Simulation summary

wolframite-type ScTaO4 in P2/c, +2.4% uniaxial strain along [010] by M06-HF => calculated energy band gap 12.72 eV
fcc argon by r²SCAN+D3(BJ)-ATM => calculated energy band gap 9.58 eV [measured: band gap 14.15 eV (fcc)]
C22H15Br2O6P in P1 by DD-RSH-CAM => calculated energy band gap 5.98 eV
Bi2Ir2O7 in Fd-3m by r²SCAN-L => calculated energy band gap 0.00 eV [measured: band gap 0 eV (a metal, no gap)]
Cs$_4$Mg$_2$Cd$_2$Sb$_3$As in Fmm2 by MS-B86bl => calculated energy band gap 0.45 eV
C$_6$H$_8$N$_8$O$_8$ in C2/m, pressurized to 6 GPa by DD-PBE0 => calculated energy band gap 1.98 eV
ZrSi$_5$N$_8$ in I$\bar{4}$ by GW (G0W0@r²SCAN) => calculated energy band gap 4.72 eV
BiY$_2$FeO$_6$ in R3 by HSE (remark: not the ground state; doubtful: two programs disagree under PBEsol) => calculated energy band gap 2.75 eV
C$_4$H$_8$N$_{10}$O$_8$ in P$\bar{1}$, ε$_{biax}$ = +1.6% in the (010) plane by DFT-LDA => calculated energy band gap 2.62 eV
MnNiV$_2$O$_7$ in C2, -4.5% axial strain in the [001] direction by PBE0 (remark: not the ground state) => calculated energy band gap 3.02 eV
CoNi2Si2 in I4/mmm, on the lattice of WNi2Si2 by GGA-PBEsol => calculated energy band gap 0.00 eV
Zr$_3$Ir$_2$Cu in P4/mmm by HSE => calculated energy band gap 0.00 eV
CoIn$_2$Ni$_2$ in I4mm by HSE12 => calculated energy band gap 0.00 eV
HfMoTa$_2$Si$_4$ in Pmmm by vdW-DF-cx => calculated energy band gap 0.00 eV
ordered Zn$_{0.5}$Cd$_{0.5}$O$_2$ in P2$_1$/c by HSE => calculated energy band gap 3.81 eV
SnO (tin monoxide) in Pca2$_1$ by WC => calculated energy band gap 1.55 eV [measured: SnO (P4/nmm): band gap 0.7 eV]
ScGeBiTe$_4$, sheet, biaxial in-plane strain ε = +0.75% by HSE => calculated energy band gap 1.23 eV
C in R-3m, +3.6% shear strain between [1-100] and [11-20] by HSE => calculated energy band gap 0.00 eV [measured: unstrained C (phase not stated): band gap 5.5 eV (indirect)]
Na$_2$PtS$_2$ in Immm by HSE => calculated energy band gap 1.82 eV
Cu$_4$In$_3$Sn$_3$Sb$_2$ in R3m, in the unit cell of Au$_4$In$_3$Sn$_3$Sb$_2$ by HSE03 => calculated energy band gap 0.00 eV
LiAg$_2$BiCl$_6$ in R3 by GGA-PBEsol => calculated energy band gap 2.76 eV
Na$_2$AlH$_5$ in P4/mmm, ε$_{biax}$ = +3.6% in the (110) plane by DFT-LDA => calculated energy band gap 1.31 eV
Cs$_2$RbKCd$_4$P$_4$ in C2/m, +2% biaxial strain in (010), no Poisson relaxation by MS0 => calculated energy band gap 0.50 eV
PbSiP2 in P3m1 by optB88-vdW => calculated energy band gap 0.29 eV